Simulation summary

PET-OMAD-S (machine-learned potential) run on intermetallic TiCu₂Al [#225], at 16 GPa finished: cell volume per atom = 12.0 Å^3/atom; vs observed: TiCu2Al (Fm-3m) at ambient pressure: volume 13.66 Å³/atom (diffraction)